First-principles data

SrPbHfTiO6 (I-4) | DFT (PBE) (remark: doubtful) | hole mass (harmonic mean over directions): 1.184 m_e
bismuth telluroiodide (BiTeI) (P63mc), two-dimensional (2D) nanosheet, 1 layer thick | rVV10 | hole mass (harmonic mean over directions): 0.746 m_e
yttrium tantalate (YTaO4) (P21) | DFT (PBEsol) | hole mass (harmonic mean over directions): 1.880 m_e | shear modulus (Hill average): 87.81 GPa | Young's modulus (Hill average): 224.4 GPa [measured: YTaO4 (P2/c): Young's modulus 182 GPa (film, nanoindentation)]
ordered Cd0.5Mg0.5Cl2 (C2/m) | PBEsol+D3(BJ) (remark: doubtful) | hole mass (harmonic mean over directions): 1.545 m_e